| crystal | symmetry | theory | volume [A^3/atom] | expt. |
|---|---|---|---|---|
| orthorhombic Na₂PdSe₂ | Cmc2₁, No. 36 | HSE06+D3 | 20.8 | - |
| orthorhombic perovskite sodium tantalum oxide | Pnma, No. 62 | r2SCAN | 11.7 | volume 12.54 Å³/atom (diffraction) |
| tetragonal Ba₅Au₂O₈ | I4/mmm, No. 139 | HSE06 | 17.4 | - |
| triclinic Al₉As₈N | P1, No. 1 | r2SCAN | 21.0 | - |
| LiTiVO4 | Imma | r²SCAN+U | 10.5 | - |
| Lu2O3 | Ia-3 | HSE06 | 14.0 | volume 14.04 Å³/atom (diffraction) |
| hexagonal silicon diphosphate | P6₃/m, No. 176 | r2SCAN | 11.6 | SiP2O7 (P21/c): volume 10.88 Å³/atom (diffraction) |
| tetragonal MgBeTe₂ | I-42d, No. 122 | HSE06 | 27.5 | - |
| LaIr2B2C | I4/mmm | r2SCAN | 13.1 | - |
| orthorhombic Au₃SnBi₂ | Cmcm, No. 63 | r²SCAN+rVV10 | 24.4 | - |
| monoclinic Ti₅N₂ | C2/c, No. 15 | LDA | 12.5 | - |
| trigonal Zr₃Te₂S₄ | P-3m1, No. 164 | HSE06+D3 | 23.4 | - |
| monoclinic Li₄Cr₃Ti₃V₂O₁₆ | Cm, No. 8 | r2SCAN | 9.9 | - |
| monoclinic Rb₃(SH)S | P2₁/c, No. 14 | r²SCAN+rVV10 | 30.6 | - |
| tetragonal AuIn₃P₂Te₂ | P-4m2, No. 115 | r²SCAN+rVV10 | 29.0 | - |
| hexagonal Ca₂Rh₁₂Si₇ | P-6, No. 174 | r2SCAN | 14.7 | - |